Within HSE, HP3-SiS2 is found to have a theoretical band gap of 4.06 eV.

Within HSE, LaBiOSe2 (P4/nmm) is found to have a theoretical band gap of 1.05 eV.

GeF2 (P212121) was studied in HSE, where its theoretical band gap equals 5.23 eV.

BaCo6Ni6B6 (R-3m) was studied in r²SCAN, where its theoretical band gap equals 0.00 eV.

Within DD-r2SCANH with spin-orbit coupling, Ca6La6O3(BO3)8 (P-62m) is found to have a theoretical band gap of 8.24 eV.

Within r²SCAN, Ni2CdIn8 (Cmmm) is found to have a theoretical band gap of 0.00 eV.

CsCd4AsS3 (P3m1) was studied in HSE, where its theoretical band gap equals 0.16 eV.

KZn4P3 (R-3m) was studied in HSE, where its theoretical band gap equals 1.19 eV.

Within r2SCAN+rVV10, Sr(SCN)2 (C2/m) is found to have a theoretical band gap of 3.67 eV.

CsCu2Cl3 (Cmcm) was studied in r2SCAN+rVV10, where its theoretical band gap equals 2.23 eV. As measured, CsCu2Cl3 (Cmcm) has an optical gap of 4.33 eV (film, 90 K, optical absorption).

Zn2AlPS2 (P3m1) was studied in r2SCAN+rVV10, where its theoretical band gap equals 2.51 eV.

Ga6Ge2SiS3 (I-42d) was studied in HSE, where its theoretical band gap equals 1.81 eV.

Within HSE, KLiZn3O4 (Cm) is found to have a theoretical band gap of 3.32 eV.

Within r2SCAN+rVV10, chalcopyrite AgInS2 (I-42d) is found to have a theoretical band gap of 0.78 eV. Experiment gives it a band gap of 1.9 eV (chalcopyrite, 298 K, low-temperature form).

TlPb2Te2Cl (I4/mmm) was studied in r²SCAN, where its theoretical band gap equals 1.40 eV.

Within HSE, ErSCl (Pmmn) (remark: 4f levels left out) is found to have a theoretical band gap of 3.86 eV.

Sr3Zr2O7 (I4/mmm) was studied in HSE, where its theoretical band gap equals 4.76 eV.

Mg2HfTiO6 (R3) was studied in HSE, where its theoretical band gap equals 5.39 eV.

Cs2NaBP2 (C2/m) was studied in r2SCAN+rVV10, where its theoretical band gap equals 2.03 eV.

Within HSE, ZnSnP2 (Pmc2_1) is found to have a theoretical band gap of 1.41 eV. In the lab, ZnSnP2 (I-42d) shows a band gap of 1.66 eV.

AlB2P3O12 (C2) was studied in HSE, where its theoretical band gap equals 8.62 eV.

Within HSE, beta-Al2TiO5 (Cmcm) is found to have a theoretical band gap of 4.75 eV.

Within GGA-PBEsol, CaWO4 (I4_1/a) is found to have a theoretical band gap of 4.09 eV.

TiWO2F6 (Amm2) was studied in HSE, where its theoretical band gap equals 4.36 eV.